Computed values

magnesium zinc oxide Mg₂Zn₃O₅ (Imm2)
functional: DFT-LDA
volume: 11.6 Å³/atom

lutetium yttrium aluminum oxide Lu₂YAlO₆ (R3̄), at the lattice parameters of La₂YAlO₆
functional: OFR2
theoretical band gap: 3.77 eV

lead dioxide (PbO₂) (C2/m), +3% uniaxial deformation along [010]
functional: r2SCAN meta-GGA
volume: 14.7 Å³/atom
lab value: unstrained PbO2 (P42/mnm): volume 13.88 Å³/atom (diffraction)

chalcopyrite copper indium diselenide, -0.8% uniaxial deformation along [110]
functional: r2SCAN meta-GGA
remark: doubtful: the gap is so narrow that the bands may be crossed or inverted
theoretical smallest direct gap: 0.027 eV
lab value: unstrained CuInSe2 (chalcopyrite, I-42d): band gap 1.02 eV (approximate)